First-principles data

## monoclinic ZrV3O9 (C2/c)
HSE06 results
calculated Eg: 1.1 eV

## trigonal RbSc(SO4)2 (P-3m1)
r2SCAN+rVV10 results
calculated Eg: 4.8 eV

## K2SrP4O12 (I-4)
PBE0 results
calculated Eg: 8.3 eV

## monoclinic HfO2
r2SCANh results
calculated Eg: 5.5 eV
experiment: band gap 5.7 eV (monoclinic)

## monoclinic SrSiN2 (P21/c)
HSE06 results
calculated Eg: 4.1 eV
experiment: band gap 4.2 eV (powder, diffuse reflectance)

## tetragonal CaZnSi2As4 (I-4)
HSE06 results
calculated Eg: 1.1 eV

## trigonal Y2O2S
HSE06 results
calculated Eg: 4.2 eV
experiment: band gap 4.7 eV

## monoclinic Mg2CdSe3 (Cc)
DD-RSH-CAM with spin-orbit coupling results
calculated Eg: 3.5 eV

## hexagonal Sr3AsP2 (P-62m)
HSE06 results
calculated Eg: 1.1 eV

## orthorhombic Sr(N3)2 (Fddd)
HSE06 results
calculated Eg: 5.0 eV

## orthorhombic Sr3Ag11 (Immm)
r2SCAN results
calculated Eg: 0.0 eV

## orthorhombic AlOF (Pnma)
HSE06 results
calculated Eg: 7.3 eV

## hexagonal La2O2S
DD-RSH-CAM with spin-orbit coupling results
calculated Eg: 4.7 eV

## orthorhombic Zr3PdC (Cmcm)
HSE06 results
calculated Eg: 0.0 eV

## monoclinic Cu2ZnSiTeSe3 (Cm)
HSE06 results
calculated Eg: 1.4 eV

## orthorhombic Ba3GeO (Pnma)
r2SCAN+rVV10 results
calculated Eg: 0.4 eV
experiment: band gap 0.58 eV (orthorhombic inverse perovskite, ceramic, 300 K, diffuse reflectance)

## monoclinic Y2MoO6 (P2/c)
DD-RSH-CAM with spin-orbit coupling results
calculated Eg: 4.9 eV

## rhombohedral Er2CTe (R-3m)
HSE06 results
remark: 4f levels left out
calculated Eg: 0.0 eV

## Ca2Ge7O16 (P-4b2)
HSE06 results
calculated Eg: 5.1 eV
experiment: optical gap 5.5 eV (powder, diffuse reflectance)

## MgIn2GeN4 (I-42m)
HSE06 results
calculated Eg: 2.0 eV

## Sr2ZnMoO6 (I4/m)
r2SCAN results
calculated Eg: 2.5 eV
experiment: band gap 2.7 eV (powder, diffuse reflectance)

## cubic Hf3GeO8 (P-43m)
HSE06 results
calculated Eg: 6.1 eV

## hexagonal Ga2S3 (P61)
r2SCAN results
calculated Eg: 2.3 eV
experiment: Ga2S3 (Cc): band gap 3.2 eV

## monoclinic Sr2GaGeN (P21/m)
HSE06 results
calculated Eg: 0.5 eV